Within CHGNet 0.3.0+D3(BJ) (machine-learned potential), trigonal KMgNiO6I [P312] (+1.2% isotropic strain within the (0001) plane) is found to have a strain-induced change in total energy of 2.638 meV per atom and an avg. in-plane stress (+ = tension) of 2.179 GPa.

Within PET-OMat-S (machine-learned potential), tetragonal lanthanum iron aluminum oxide (La2FeAlO6) [P4/mmm] (remark: without LO-TO splitting) is found to have a highest-frequency Γ mode without LO–TO splitting of 679 cm^-1.

cubic KCdWNbO6 [F-43m] was studied in r2SCAN, where its ΔHf equals -2.24 eV atom⁻¹.

Within LDA, rhombohedral silver tantalate [R-3c] (uniaxial [0001] strain of +1.5%) is found to have a V/N of 11.6 A^3/atom. In the lab, unstrained AgTaO3 (R3c) shows a volume of 12.10 Å³/atom (diffraction).

CsCl-type AlCo was studied in MACE-MPA-0 (machine-learned potential), where its V/N equals 11.6 A^3/atom.

rhombohedral Ru2CoNiAl4 intermetallic [R-3m] was studied in PBE, where its average DOS within approximately ±0.2 eV of the Fermi level equals 0.216 states/eV per atom.

Within EAM (force field), L10 NiFe [P4/mmm] (uniaxial [100] strain of +0.5%) is found to have a strain-induced change in total energy of 0.181 meV per atom and a tension-positive uniaxial stress of 1.104 GPa.

MgZn4O5 [Cm] (+2% biaxial strain in the (100) plane) was studied in AM05, where its calculated band gap Eg equals 1.12 eV. As measured, Zn0.8Mg0.2O (alloy, wurtzite, P63mc) has an optical gap of 3.75 eV (film, 300 K, nominal composition, Mg fraction 0.1725 by EDX, Tauc plot of absorption).

monoclinic Cr3Se4 was studied in MS2, where its V/N equals 19.6 A^3/atom.

orthorhombic ordered W0.5Mo0.5O2 [Cmmm] was studied in LDA, where its average DOS within approximately ±0.2 eV of the Fermi level equals 0.310 states/eV per atom.

Within r2SCAN, B2NSb [C2/m] is found to have an average DOS within approximately ±0.2 eV of the Fermi level of 0.091 states/eV per atom.

rhodochrosite (manganese carbonate) [R-3c] (uniaxial [11-20] strain of -1%) was studied in PET-OMat-S (machine-learned potential), where its V/N equals 10.7 A^3/atom. Experiment gives unstrained MnCO3 (R-3c) a volume of 10.29 Å³/atom (295 K, diffraction).